DFT results

According to r²SCAN+D4, a slab cut parallel to the (111) plane of LiAl₃ (thickness ≈ 12 Å) (remark: doubtful) has a density of electronic states g(E) within roughly 0.2 eV on either side of the Fermi level of 0.374 states/eV per atom. According to GGA-PBE, the neutral lead vacancy in cubic PbGe (space group F4̄3m) (32-atom supercell) has an average outward displacement of the defect's nearest neighbors of -0.874 Å and a max. displacement of host atoms of 0.874 Å. According to DFT-LDA, hexagonal AlB₃N₄ (space group P6₃mc) (remark: doubtful: it includes the strain energy of another functional's geometry) has a ΔE_mix vs. P63mc AlN and P63mc BN of 216.1 meV atom⁻¹. According to GGA-PBE, Br substituting for Te (site 1 of 6) in a sheet of BiSb3Te6 (1 in 12) has a lattice constant a of 4.409 Å, a b-axis length of 7.527 Å, a thickness between the outermost atoms of 7.391 Å, an average distance from the dopant site to its 3 nearest neighbors of 3.072 Å and a change in the in-plane area per atom of 2.188 %. At the HSE06@PBE level, the (101̄0) face of hexagonal ZnS (13.3 Å slab) shows an electron affinity (EA) of 3.53 eV. As measured, ZnS (phase not stated) has an electron affinity of 3.9 eV (300 K). According to DFT-LDA, hexagonal In₂Bi (space group P6̄m2) has a density of electronic states g(E) within roughly 0.2 eV on either side of the Fermi level of 0.463 states/eV per atom and a mean magnitude of the group velocity on the Fermi surface of 10.02 10⁵ m/s. At the GFN1-xTB (tight binding) level, Al6As5P (space group P31m) shows an arithmetic mean of the Voigt and Reuss shear moduli of 29.69 GPa, a modulus of elasticity (Hill average) of 77.70 GPa, a maximum zone-centre vibrational frequency of the computational cell of 400.4 cm-1 and a ΔE_mix vs. P63mc AlP and P63mc AlAs of -15.19 meV atom⁻¹. According to GGA-PBEsol, indium replacing germanium in orthorhombic ordered Ge₀.₅Si₀.₅O₂ (space group C222₁) (1 in every 4 substituted) has a largest local spin magnetic moment μ_spin of 0.157 Bohr magnetons. According to GGA-PBEsol, the (111) face of fluorite-type CoSi₂ (space group Fm3̄m) (9.2 Å slab) has an E_surf of 1.77 J/m^2. At the HSEsol level, the neutral aluminum vacancy (next to 3 As and 1 Sb) in monoclinic ordered In₀.₆Al₀.₄As₀.₆Sb₀.₄ (space group Cm) (30-atom supercell) (remark: doubtful) shows a total magnetic moment per cell of 0.499 Bohr magnetons and a largest local spin magnetic moment μ_spin of 0.063 Bohr magnetons. According to MACE-MPA-0 (machine-learned potential), neutral interstitial oxygen in cubic Ag₃AsO₄ (space group P4̄3n) (32-atom supercell, elemental reference states) has a defect formation enthalpy ΔH_f of 0.87 eV. At the MACE-MPA-0 (machine-learned potential) level, zinc-blende CdS (space group F4̄3m) shows a v_L (polycrystal) of 3.926 km/s, a transverse acoustic velocity v_T in polycrystalline form of 1.764 km/s and a Debye temperature from elastic wave velocities of 199.1 K. When CdS (P63mc) is measured, the longitudinal speed of sound is 4.47 km/s and the Debye temperature is 219 K. When CdS (hexagonal, class 6mm, P63mc) is measured, the transverse speed of sound is 1800 m/s (piezoelectrically stiffened shear mode v4D). According to PW91, monoclinic AlGaBP₃ (space group Pm) has a directional harmonic mean hole mass ⟨1/m_h*⟩⁻¹ of 0.279 m0. According to r²SCAN+rVV10, P substituting for O (next to 2 Ti) in Y3TiO6 (space group P-62m) (16.7% P) has a density of electronic states g(E) within roughly 0.4 eV on either side of the Fermi level of 0.001 states/eV per atom, a total magnetic moment per cell of 0.000 Bohr magnetons and a largest local spin magnetic moment μ_spin of 0.000 Bohr magnetons. According to DFT-LDA, L12 Fe3Ga (space group Pm-3m) has a density of electronic states g(E) within roughly 0.2 eV on either side of the Fermi level of 0.765 states/eV per atom, a mean magnitude of the group velocity on the Fermi surface of 2.591 10⁵ m/s, a near-E_F spin polarization of 6.45 % and a largest local spin magnetic moment μ_spin of 2.153 Bohr magnetons. Experiment gives Fe3Ga (Fm-3m) an ordered moment of 1.7 μB (for Fe). According to vdW-DF-cx, a neutral S interstitial in WSSe (space group P3m1) (36-atom cell, from the pure elements) (remark: doubtful: it includes the strain energy of another functional's geometry) has a defect formation enthalpy ΔH_f of 1.03 eV. At the r²SCAN level, the (110) surface of LiSc2Pt (space group Fm-3m) (6.9 Å film) shows a density of electronic states g(E) within roughly 0.2 eV on either side of the Fermi level of 1.190 states/eV per atom. According to GGA-PBEsol, the (100) face of tetragonal AlVO₄ (space group I4̄m2) (7.4 Å slab) has an electron affinity (EA) of 6.24 eV. At the HSE level, rhombohedral ordered In₀.₂Al₀.₈P₀.₆As₀.₄ (space group R3m) shows a calculated widest DOS gap near the Fermi level E_F of 1.962 eV and a calculated occupied-unoccupied gap of 1.962 eV. According to HSE06@PBE, the (100) surface of Al5NP4 (space group Imm2) (7.5 Å film) has a calculated bandgap energy of 2.26 eV. At the LDA (VWN) level, monoclinic HfTa₂MoW₂C₆ (space group Pm) shows a density of electronic states g(E) within roughly 0.4 eV on either side of the Fermi level of 0.381 states/eV per atom. At the GGA-PBEsol level, Al6GaBP8 (space group F-43m) shows a directional harmonic mean hole mass ⟨1/m_h*⟩⁻¹ of 0.329 m0, an arithmetic mean of the Voigt and Reuss shear moduli of 51.77 GPa, a modulus of elasticity (Hill average) of 130.7 GPa, a maximum zone-centre vibrational frequency of the computational cell of 529.6 cm-1, a ΔE_mix vs. P4̄3m Al₃GaP₄ and P4̄3m Al₃BP₄ of 21.94 meV atom⁻¹ and a polycrystalline Poisson's ratio ν (Hill average) of 0.262. According to PBE+D3(BJ), an ultrathin sheet of monoclinic ordered Hf₀.₅Ti₀.₅AsBr (space group Pm) (layer number N = 1) (remark: doubtful) has an ionization energy of 4.96 eV. At the GGA-PBEsol level, Ge substituting for Sb in InGaPSb (space group Pmm2) (25% Ge) shows a calculated occupied-unoccupied gap of 0.000 eV.